DFT results

Task: estimate the B3LYP result for Mg5ZnO6 [Amm2].
Answer: theoretical largest E_g near the Fermi energy 4.312 eV and theoretical occupied-unoccupied gap 4.312 eV

Task: estimate the LDA result for a (010) slab of nickel zinc sulfide NiZnS4 [P21/c, No. 14] (film thickness 8.6 Å).
Answer: work function 4.9 eV

Q: What does PBEsol give for ScLa2FeO6 [R-3] (remark: not the ground state; doubtful)?
A: The electron effective mass is 1.66 m0.

Task: estimate the r²SCAN+D4 result for an atomically thin sheet of In2SSe [P-3m1, No. 164] (N = 3 layers).
Answer: theoretical lowest direct band-gap energy E_dir 1.449 eV

Task: estimate the HSE03 result for an atomically thin sheet of S5Sb4Se (remark: doubtful).
Answer: electron affinity (EA) 4.5 eV

Task: estimate the r2SCAN result for Zn substituting for Al (Zn(Al)) (site 2 of 3) in akdalaite (Al5HO8) (1-in-10 replacement).
Answer: M_tot per cell 1 μ_B and largest local spin magnetic moment μ_spin 0.208 μ_B

Task: estimate the PBE result for a (100) slab of Cd-Al compound CdAl2 [Immm, No. 71] (film thickness 13.0 Å) (remark: doubtful: it includes the strain energy of another functional's geometry).
Answer: surface energy σ 0.6 J m-2

Q: What does PET-OMAD-S (machine-learned potential) give for HfSSeSi2Zr [Imm2, No. 44]?
A: The enthalpy of formation is -1.2 eV per atom.

Task: estimate the r2SCAN result for Hf4CN3 [Pm-3m].
Answer: lattice parameter a 4.541 Å

Q: What does LDA give for diamond-cubic Ge [Fd-3m, No. 227]?
A: The average volume per atom is 23 Å^3/atom.
Experiment gives it a volume of 22.64 Å³/atom (298 K, diffraction).

Task: estimate the r²SCAN+D3(BJ) result for a neutral Hf vacancy (V(Hf)) (next to 5 S and 1 Se) in a sheet of Hf2S3Se (36-atom cell, μ_i = μ_i(pure element)) (remark: doubtful: it includes the strain energy of another functional's geometry).
Answer: formation enthalpy 7.5 eV

Q: What does RPBE give for the (100) surface of beta-Ga2O3 [C2/m] (18.2 Å film)?
A: The ionization energy is 6.9 eV.